Simulation summary

SevenNet-0 (machine-learned potential) run on TiHfGe2O8 [#6] finished: E_form = -2.4 eV atom⁻¹
PBE+D3(BJ) run on Zn3Hg3Se3Te2S [#157] finished: E_form = -0.3 eV atom⁻¹
vdW-DF-C09 run on TiZr2HfN2 [#38] (remark: doubtful: it includes the strain energy of another functional's geometry) finished: E_form = -1.6 eV atom⁻¹
WC run on Au2Sc [#139] (remark: doubtful: it includes the strain energy of another functional's geometry) finished: E_form = -0.8 eV atom⁻¹ [measured: formation enthalpy = -250.2 kJ/mol (high-temperature direct synthesis calorimetry)]
optB88-vdW run on LaScNb2O8 [Cm] finished: E_form = -3.5 eV atom⁻¹
PBE run on NiPtFeMo [#99] finished: E_form = -0.1 eV atom⁻¹
PBE run on IrCdO3 [#63] finished: E_form = -0.8 eV atom⁻¹
r2SCAN run on ReSTe [F-43m] finished: E_form = -0.4 eV atom⁻¹
r2SCAN+D3(BJ) run on gamma-GaSe [R3m] finished: E_form = -0.7 eV atom⁻¹ [measured: GaSe (phase not stated): formation enthalpy = -0.7514 eV/atom (single crystal, 298.15 K, combustion and synthesis calorimetry)]
PET-OMAD-S (machine-learned potential) run on SnGe3Te4 [#160] finished: E_form = -0.1 eV atom⁻¹
PBEsol run on Ga3P2As [#44] finished: E_form = -0.4 eV atom⁻¹
LDA run on SiSn [#38] (remark: doubtful: it includes the strain energy of another functional's geometry) finished: E_form = 0.1 eV atom⁻¹
PET-OMAD-S (machine-learned potential) run on Nb3Ta [#225] finished: E_form = 0.0 eV atom⁻¹
PBE run on Sc2SiGeO7 [#8] finished: E_form = -2.8 eV atom⁻¹
MACE-MPA-0+D3(BJ) (machine-learned potential) run on AlInSc2N4 [#8] finished: E_form = -1.3 eV atom⁻¹
PBEsol run on tantalum pentoxide [#65] (remark: doubtful: it includes the strain energy of another functional's geometry) finished: E_form = -2.9 eV atom⁻¹ [measured: Ta2O5 (phase not stated): formation enthalpy = -2089.2 kJ/mol]
PET-OMAD-S+D3(BJ) (machine-learned potential) run on Zn2NCl [#160], 2D slab, 1L finished: E_form = -0.3 eV atom⁻¹
LDA run on ZrTiSi4 [F222] (remark: doubtful: it includes the strain energy of another functional's geometry) finished: E_form = -0.6 eV atom⁻¹
PET-OMat-S (machine-learned potential) run on SiC [Pm] finished: E_form = 0.4 eV atom⁻¹ [measured: SiC (β, cubic, F-43m): formation enthalpy = -65.3 kJ/mol (298 K)]
PET-OMAD-S (machine-learned potential) run on AgLaSb2 [#129] finished: E_form = -0.7 eV atom⁻¹
PET-OMat-S (machine-learned potential) run on laffittite (HgAgAsS3) finished: E_form = -0.1 eV atom⁻¹
PET-OMat-S (machine-learned potential) run on Al4CuRu [#97] finished: E_form = -0.3 eV atom⁻¹
MACE-MPA-0+D3(BJ) (machine-learned potential) run on Li2GeO3 [Cmc21] finished: E_form = -2.2 eV atom⁻¹
PET-OMat-S (machine-learned potential) run on MgCuFeMo [#99] finished: E_form = 0.3 eV atom⁻¹
MACE-MPA-0 (machine-learned potential) run on Al3Pd2NiY3 [#174] finished: E_form = -0.8 eV atom⁻¹
PET-OMat-S (machine-learned potential) run on pyrite-type osmium disulfide [#205] finished: E_form = -0.4 eV atom⁻¹ [measured: formation enthalpy = -35 kcal/mol (298 K)]
LDA run on Al4ZnMgO8 [#216] finished: E_form = -3.2 eV atom⁻¹
LDA run on Mo2S3Te [#8], 2D slab, 1L (remark: doubtful: it includes the strain energy of another functional's geometry) finished: E_form = -0.8 eV atom⁻¹
PBEsol run on Be2Zn3CdTe6 [P1] finished: E_form = -0.4 eV atom⁻¹
RPBE run on TiZrN2 [#59] (remark: doubtful: it includes the strain energy of another functional's geometry) finished: E_form = -1.5 eV atom⁻¹
PBE+D3(BJ) run on MoWSe3Te [#26], 2D slab, 1L finished: E_form = -0.4 eV atom⁻¹
PBEsol run on Au2Ag7In3 [Amm2] finished: E_form = 0.0 eV atom⁻¹